Benchmark for delta-LiV2O5

Volume. Calculations give 12.42 Å³/atom with r²SCAN, 12.58 Å³/atom with PBE0, 13.33 Å³/atom with MACE-MPA-0 (machine-learned potential), 11.8 Å³/atom with DFT-LDA, 12.09 Å³/atom with HSE06+D3 and 12.61 Å³/atom with AM05. Experiment gives 12.53 Å³/atom (diffraction).